Crystal  Symmetry  System  experiment  Functional  Calculated minimum direct band gap [eV]
NaN3  #166  (0001)-plane biaxial strain: +0.8%  -  HSE06@PBE  5.798
hexagonal La2O2S  P-3m1  +2.4% biaxial strain in the (0001) plane  -  LAK  3.847
Ga2AlP2Sb  I-4m2  on the lattice of Ga2AlP2As  -  HSE06@PBE  1.344
wurtzite AlN  P63mc  +2.4% uniaxial strain along [1-100]  unstrained AlN (wurtzite, P63mc): band gap = 6.0 eV (300 K)  PBEsol0  6.020
sphalerite ZnSe  -  (111)-plane biaxial strain: +2%  unstrained ZnSe (zincblende, F-43m): band gap = 2.7 eV (298 K)  GW (G0W0@PBE)  2.114
GaBAsSb  R3m  -  -  GGA-PBEsol  0.795
AgBiS2  #166  -  -  GGA-PBE  1.187
InB2N2P  #119  -  -  r2SCAN+rVV10  0.255
antifluorite Li2S  Fm-3m  at 3 GPa  -  PBE+D2  4.586
YBi2O4I  #123  -  -  GW (G0W0@PBE)  2.618
GaBAs2  R3m  -  -  LDA  0.347
wurtzite ZnS  -  under uniaxial strain of +1.6% in the [0001] direction  unstrained ZnS (2H, P63mc): band gap = 3.91 eV (2 K, gap at Gamma)  GGA-PBE  1.976
InAl2N3  #156  -  -  GW (G0W0@PBE)  2.243
InGaN2  #115  -  In0.5Ga0.5N (alloy, wurtzite, P63mc): band gap = 1.75 eV (film, 295 K, optical absorption)  HSE  1.413
calcite LuBO3  R-3c  -  -  HSE06@PBE  7.409
LiZnP  #216  under uniaxial strain of -1.5% in the [111] direction  -  WC  1.546